Within LDA, neutral Cu at an interstitial site ($\mathrm{Cu_{i}}$) in Hf$_{3}$S$_{4}$Se$_{2}$ (P-3m1) (36-atom cell, from the pure elements) (remark: doubtful: it includes the strain energy of another functional's geometry) is found to have an E$_{form}$ of -0.02 eV.
Within RPBE, the neutral Ge vacancy ($\mathrm{V_{Ge}}$) in SnGeO$_{4}$ (P-42$_{1}$m) (24-atom cell) is found to have a calculated largest spacing between adjacent energy levels near the Fermi level of 1.283 eV and a calculated E$_{gap}$ (HOMO-LUMO) of 0.000 eV.
The (100) surface of FeVSi2 (P21) (13.7 Å film) was studied in PBE (remark: doubtful), where its vacuum work function equals 3.71 eV.
Cs$_{2}$Ag$_{4}$Cl$_{4}$IBr (Pm) was studied in PBEsol, where its conduction-band effective mass equals 0.45 m_0.
Neutral Mg on the Zn site ($\mathrm{Mg_{Zn}}$) in MgZn$_{3}$O$_{4}$ (Pm-3m) (32-atom cell) was studied in PBE, where its average displacement of first-nearest-neighbor atoms away from the defect site equals -0.023 Å and its displacement d$_{max}$ of the most displaced host atom equals 0.025 Å.
Within PBEsol, neutral Fe on the Co site ($\mathrm{Fe_{Co}}$) in Co$_{3}$Fe (Pm-3m) (32-atom cell, Fe-rich) is found to have an E$_{form}$ of 0.19 eV.
Within PBE, MnZnCoGaN (Pmmm) is found to have a D$_{calc}$ of 7.197 g/cm³, a mean distance to the closest neighbouring atom of 2.103 Å, an average distance from Mn to its 2 nearest neighbors of 1.985 Å and an average distance from Zn to its 2 nearest neighbors of 2.031 Å.
A neutral Hf vacancy (3-fold site) in Hf2SSeTe2 (P3m1) (24-atom cell) was studied in vdW-DF, where its DOS near E$_{F}$ (about ±0.4 eV) equals 0.216 states/eV per atom.
Substitutional vanadium on the Sn site (next to 6 Se) in a sheet of Sn$_{2}$Se$_{3}$S (1 in 12) was studied in r²SCAN, where its maximum spin magnetic moment on a single atom equals 1.238 μB.
The (001) surface of AlCu (C2/m) (4.3 Å film) was studied in r²SCAN (remark: doubtful: it includes the strain energy of another functional's geometry), where its surface energy equals 1.32 J/m2.
sphalerite-type cadmium selenide was studied in PBE+D4, where its bulk modulus K equals 49 GPa. As measured, CdSe (wurtzite, P63mc) has a bulk modulus of 53 GPa.
Within PBE, the (110) surface of TiSnS4 (Imma) (10.2 Å film) is found to have a surface energy of 0.22 J/m2.
A sheet of 2H-MoTe2 (P63/mmc) (3 layers) was studied in rev-vdW-DF2, where its conduction band minimum below the vacuum level equals 4.16 eV. When MoTe2 (P63/mmc) is measured, the electron affinity is 4.14 eV (film, 5.6 nm, UPS valence edge combined with the Tauc gap).
Within r²SCAN, substitutional Sb on the Si site ($\mathrm{Sb_{Si}}$) in YRu$_{2}$Si$_{2}$ (I4/mmm) (1 in 10) is found to have a substitutional energy of 1.23 eV.
The neutral Pt vacancy ($\mathrm{V_{Pt}}$) in ZrPtSi$_{2}$ (Pmc2$_{1}$) (32-atom cell, from the pure elements) was studied in PBEsol, where its E$_{form}$ equals 2.47 eV.
KPb (P4/mmm) was studied in LDA (remark: doubtful: it includes the strain energy of another functional's geometry), where its alloy formation energy referenced to the Fm-3m phases of potassium and lead equals -111.4 meV atom⁻¹.
The (110) surface of zinc-blende copper(I) chloride (F-43m) (9.4 Å film) was studied in r2SCAN+D3(BJ) (remark: doubtful: it includes the strain energy of another functional's geometry), where its surface energy equals 0.21 J/m2.
TiNi$_{5}$BSi$_{2}$ (Amm2) was studied in PBEsol (remark: doubtful: the cell and its end members may not have kept one structure), where its enthalpy of mixing ΔH$_{mix}$ from the P-62m end members Ti$_{6}$BSi$_{2}$ and Ni$_{6}$BSi$_{2}$ equals 64.39 meV atom⁻¹.
Zr$_{5}$HfCN$_{5}$ (P3m1) was studied in PBEsol, where its lattice constant a equals 3.229 Å and its unit-cell edge length c equals 15.78 Å.
Within PBE, the (11-20) surface of InAlO$_{3}$ (R3c) (5.2 Å film) is found to have a mean distance to the closest neighbouring atom of 1.928 Å, a separation of the film's two opposite outermost atomic planes of 4.379 Å and a minimum interatomic distance of 1.846 Å.
Within LDA, the (010) surface of β-gallium(III) selenide (Cc) (12.0 Å film) is found to have a conduction band minimum below the vacuum level of 4.41 eV.
The (110) surface of V$_{2}$MnFe (P4/mmm) (8.0 Å film) was studied in PBEsol (remark: doubtful), where its vacuum work function equals 4.79 eV.
A (110)-oriented film of SiO$_{2}$ (silica) (about 11 Å thick, with Se for the outermost O) was studied in PBE, where its ionisation energy equals 6.15 eV.
Within HSE06@PBE, the (010) surface of Ga$_{2}$AlAs$_{3}$ (Cm) (18.1 Å film) is found to have a calculated minimum direct band gap of 1.670 eV.
Within MACE-MPA-0 (machine-learned potential), ZnSnCTe (R3m) is found to have an elastic tensor component C$_{44}$ of 8.61 GPa.
Within PBEsol, the neutral Cl vacancy ($\mathrm{V_{Cl}}$) in Ca$_{2}$AsCl (P3m1) (under +1.5% of biaxial strain in the (0001) plane (on the ordered crystal's own axes), 36-atom cell, from the pure elements) (remark: doubtful) is found to have an E$_{form}$ of 4.36 eV.
The (001) surface of rock-salt TiN (Fm-3m) (4.2 Å film) was studied in PBE, where its vacuum work function equals 2.64 eV. When TiN (Fm-3m) is measured, the work function is 3.75 eV.
The (110) surface of β-tin silicon (10.2 Å film) was studied in PBE, where its vacuum work function equals 4.86 eV. In the lab, Si (Fd-3m) shows a work function of 4.7 eV (single crystal, (110) face, clean reconstructed surface).
The (110) surface of Fe$_{2}$Ni (I4/mmm) (8.8 Å film) was studied in PBE, where its DOS near E$_{F}$ (about ±0.2 eV) equals 1.019 states/eV per atom, its spin polarisation in the vicinity of the Fermi level equals -58.39 % and its maximum spin magnetic moment on a single atom equals 2.880 μB.
Within PBEsol, the (100) surface of ScTaO$_{4}$ (scandium tantalate) (Cmmm) (6.7 Å film) is found to have a surface energy of 1.48 J/m2.
A neutral O vacancy (site 2 of 2) in ScSi2TaO8 (I-4m2) (36-atom cell, from the pure elements) was studied in MACE-MPA-0 (machine-learned potential), where its E$_{form}$ equals 5.15 eV.
Within PW91, the neutral S vacancy ($\mathrm{V_{S}}$) (site 2 of 2) in Cd$_{3}$S$_{2}$Se (P31m) (36-atom cell, from the pure elements) (remark: doubtful: it includes the strain energy of another functional's geometry) is found to have an E$_{form}$ of 2.02 eV.